DFT results

1. InPSe2S2 (space group P1), start: r²SCAN: G0W0@r²SCAN lowest direct Eg^QP (G0W0 from r2SCAN) 3.49 eV, minimum direct gap minus fundamental gap from G0W0 on top of r2SCAN 0.18 eV
2. orthorhombic NaGa2(N3)N2 (space group Cmc21, No. 36), start: r²SCAN: G0W0@r²SCAN lowest direct Eg^QP (G0W0 from r2SCAN) 3.81 eV, minimum direct gap minus fundamental gap from G0W0 on top of r2SCAN 0.00 eV
3. GeSiC2 (space group P-4m2), start: r²SCAN: G0W0@r²SCAN lowest direct Eg^QP (G0W0 from r2SCAN) 2.87 eV, minimum direct gap minus fundamental gap from G0W0 on top of r2SCAN 0.32 eV
4. cubic Sc2Pt2BiSb (space group F-43m, No. 216), start: r²SCAN: G0W0@r²SCAN lowest direct Eg^QP (G0W0 from r2SCAN) 0.19 eV, minimum direct gap minus fundamental gap from G0W0 on top of r2SCAN 0.00 eV
5. tetragonal BeSiS3 (space group P-42m, No. 111): G0W0@r²SCAN lowest direct Eg^QP (G0W0 from r2SCAN) 4.85 eV, minimum direct gap minus fundamental gap from G0W0 on top of r2SCAN 0.70 eV
6. orthorhombic LiSi2As3 (space group Cmc21, No. 36), start: r²SCAN: G0W0@r²SCAN lowest direct Eg^QP (G0W0 from r2SCAN) 2.26 eV, minimum direct gap minus fundamental gap from G0W0 on top of r2SCAN 0.32 eV
7. cubic AlSb (aluminium antimonide) (space group F-43m, No. 216), start: r²SCAN: G0W0@r²SCAN lowest direct Eg^QP (G0W0 from r2SCAN) 2.83 eV, minimum direct gap minus fundamental gap from G0W0 on top of r2SCAN 0.89 eV [measured: smallest direct gap = 2.15 eV]
8. ZnBeTe2 (space group I-42d), start: r²SCAN: G0W0@r²SCAN lowest direct Eg^QP (G0W0 from r2SCAN) 3.25 eV, minimum direct gap minus fundamental gap from G0W0 on top of r2SCAN 0.08 eV
9. orthorhombic TmOsH5 (space group Cmcm, No. 63): G0W0@r²SCAN (remark: 4f levels left out) lowest direct Eg^QP (G0W0 from r2SCAN) 2.57 eV, minimum direct gap minus fundamental gap from G0W0 on top of r2SCAN 0.07 eV
10. NdOF (space group Pnma), start: r²SCAN: G0W0@r²SCAN (remark: 4f levels left out) lowest direct Eg^QP (G0W0 from r2SCAN) 7.39 eV, minimum direct gap minus fundamental gap from G0W0 on top of r2SCAN 0.00 eV
11. orthorhombic MgSnN2 (magnesium tin nitride) (space group Cmmm, No. 65), start: r²SCAN: G0W0@r²SCAN lowest direct Eg^QP (G0W0 from r2SCAN) 2.27 eV, minimum direct gap minus fundamental gap from G0W0 on top of r2SCAN 0.00 eV [measured: MgSnN2 (alloy, Fm-3m): band gap = 2.3 eV]
12. orthorhombic BO (boron monoxide) (space group Pnnm, No. 58), start: r²SCAN: G0W0@r²SCAN lowest direct Eg^QP (G0W0 from r2SCAN) 7.22 eV, minimum direct gap minus fundamental gap from G0W0 on top of r2SCAN 1.41 eV
13. tetragonal RbInTe2 (space group I4/mcm, No. 140): G0W0@r²SCAN lowest direct Eg^QP (G0W0 from r2SCAN) 2.64 eV, minimum direct gap minus fundamental gap from G0W0 on top of r2SCAN 0.30 eV
14. LiAlTiO4 (space group Imma), start: r²SCAN: G0W0@r²SCAN lowest direct Eg^QP (G0W0 from r2SCAN) 5.29 eV, minimum direct gap minus fundamental gap from G0W0 on top of r2SCAN 0.00 eV
15. B3 beryllium telluride, start: r²SCAN: G0W0@r²SCAN lowest direct Eg^QP (G0W0 from r2SCAN) 5.06 eV, minimum direct gap minus fundamental gap from G0W0 on top of r2SCAN 1.83 eV [measured: smallest direct gap = 4.1 eV (298 K)]